ordered Mg0.25Zn0.75O [No. 156] by HSE06@PBE => calculated smallest direct gap 2.988 eV; vs measured: Mg0.25Zn0.75O (alloy, wurtzite, P63mc): band gap 3.8 eV (film, 300 K, optical absorption)
Mg4In2SbAs [P4/mmm] by revPBE => volume 23.8 Å³/atom
K2AgSbBr6 [No. 225], pressurized to 1 GPa by HSE06@PBE => calculated smallest direct gap 2.699 eV
Pt [Fm-3m] by SevenNet-0 (machine-learned potential) => shear modulus (Hill average) 47.04 GPa, Young's modulus (Hill average) 132.8 GPa, elastic constant C11 279.9 GPa, elastic constant C12 236.8 GPa, elastic constant C44 78.79 GPa, Poisson's ratio (Hill average) 0.412; vs measured: shear modulus 61 GPa (fcc, commercial purity), Young's modulus 165 GPa (298 K), C11 347 GPa (fcc), C12 250.7 GPa (cubic, single crystal), C44 76.5 GPa (single crystal, 300 K), Poisson's ratio 0.39 (298 K)
demicheleite-(Br) (BiSBr), -4.5% biaxial strain in (100), no Poisson relaxation by PBE+D3(BJ) (remark: without LO-TO splitting) => highest zone-center phonon frequency 303 cm-1; vs measured: BiSBr (Pnma): highest zone-centre phonon 287 cm⁻¹ (at room temperature, by Raman spectroscopy, on crystals)
Au2AlSn [P-6m2] by SCAN (remark: doubtful: it includes the strain energy of another functional's geometry) => formation energy -0.37 eV/atom
BaPbSn2O6 [No. 38] by r2SCAN meta-GGA => lattice constant a 8.222 Å, lattice constant b 5.813 Å, lattice constant c 5.845 Å, density 8.060 g/cm³, mean distance to the nearest neighbour 2.169 Å, shortest distance from Pb to its first shell of neighbours 2.441 Å
LuMg3 [No. 221] by SevenNet-0 (machine-learned potential) => volume 24.6 Å³/atom